In experiments on SiO2 (P3221), the band gap is 8.9 eV (hexagonal, direct). When alpha-quartz SiO2 [P3221] is calculated with GGA-PBE, the theoretical band-gap energy is 5.67 eV. When Ba₂OsGaO₆ [Fm-3m, no. 225] (using the Sr₂OsGaO₆ cell parameters) is calculated with HSEsol, the theoretical band-gap energy is 1.77 eV. When GaAl₂B₃Sb₆ [P3m1, no. 156] is calculated with AM05, the theoretical band-gap energy is 0.00 eV. We ran GW (G₀W₀@PBE) on ordered In₀.₂₅Ga₀.₂₅Al₀.₅N [I-4, no. 82] (under 10 GPa) and found that its theoretical band-gap energy is 3.65 eV. When Cs₂LuAgI₆ [Fm-3m, no. 225] (sheared by +2.25% between the [110] and [001] axes) is calculated with HSE06@PBE, the theoretical band-gap energy is 3.14 eV. We ran GGA-PBEsol on GeSi₂ [Cm, no. 8] (+2% strain applied along the [010] axis) and found that its theoretical band-gap energy is 0.22 eV. When unstrained NiAs2 (β, rammelsbergite, marcasite type, Pnnm) is measured, the band gap is 0.05 eV (ceramic, thermal gap, approximate, from data at 400-500 K, resistivity vs temperature). When rammelsbergite (NiAs2) [Pnnm] (-1.6% biaxial strain in the (001) plane) is calculated with GGA-PBEsol, the theoretical band-gap energy is 0.00 eV. We ran WC on InScO₃ [R3c, no. 161] and found that its theoretical band-gap energy is 2.83 eV. When Mg₁₇La₂ [P6₃/mmc, no. 194] (biaxial ε∥ = -3%, (11-20) plane) is calculated with GGA-PBE, the theoretical band-gap energy is 0.00 eV. When Cs₂SnZnBr₆ [I4/m, no. 87] is calculated with HSE06@PBE, the theoretical band-gap energy is 1.83 eV. When Mg3Si2GeSb6 [P31m] is calculated with HSE, the theoretical band-gap energy is 0.00 eV. In experiments on LiBr (Fm-3m), the band gap is 7.6 eV. When B1 LiBr is calculated with HSE, the theoretical band-gap energy is 6.21 eV. When WMoS2Se2 (alloy, P63/mmc) is measured, the optical gap is 1.74 eV (nanostructure, UV-Vis absorbance). We ran GFN1-xTB (tight binding) on WMoS2Se2 [P-6m2] (at 8 GPa) and found that its theoretical band-gap energy is 0.85 eV. When ordered Ga₀.₅Al₀.₅N [P3m1, no. 156] (ordered P3m1 structure with 50% unlike-atom pairs) is calculated with r²SCAN, the theoretical band-gap energy is 3.53 eV. Experiment gives Al2Cu (Al2Cu type, I4/mcm) a band gap of 0 eV (a metal, no gap). When fluorite-type Al2Cu [Fm-3m] is calculated with optB86b-vdW, the theoretical band-gap energy is 0.00 eV. Experiment gives NaCl (Fm-3m) an optical gap of 7.9 eV (lowest absorption peak). We ran HSE06@PBE on halite (NaCl) and found that its theoretical band-gap energy is 6.51 eV. We ran HSE on InBNP [P3m1, no. 156] (biaxial ε∥ = -0.8%, (0001) plane) and found that its theoretical band-gap energy is 0.69 eV. We ran LAK on PbMgTa₂N₄ [I-4m2, no. 119] and found that its theoretical band-gap energy is 0.00 eV. As measured, PtNiSi (P-62m) has a band gap of 0 eV (metallic, no gap). We ran revPBE on PtNiSi [F-43m, no. 216] and found that its theoretical band-gap energy is 0.00 eV. As measured, CsPbCl1.5Br1.5 (alloy, Pnma) has a band gap of 2.72 eV. We ran HSE on ordered CsPbCl₁.₅Br₁.₅ [P-4m2, no. 115] and found that its theoretical band-gap energy is 2.74 eV. We ran r²SCAN on ZrW₂N₃ [Immm, no. 71] and found that its theoretical band-gap energy is 0.00 eV. We ran GGA-PBE on Ni2CoPd [P4/mmm] and found that its theoretical band-gap energy is 0.00 eV. Experimentally, YTaO4 (phase not stated) at ambient pressure has an optical gap of 5.2 eV (luminescence excitation spectrum). We ran GW (G₀W₀@PBE) on YTaO4 [P-4m2] (at 1.5 GPa) and found that its theoretical band-gap energy is 3.81 eV. We ran HSE06@PBE on SrPbAsBr [Pmm2] and found that its theoretical band-gap energy is 0.77 eV.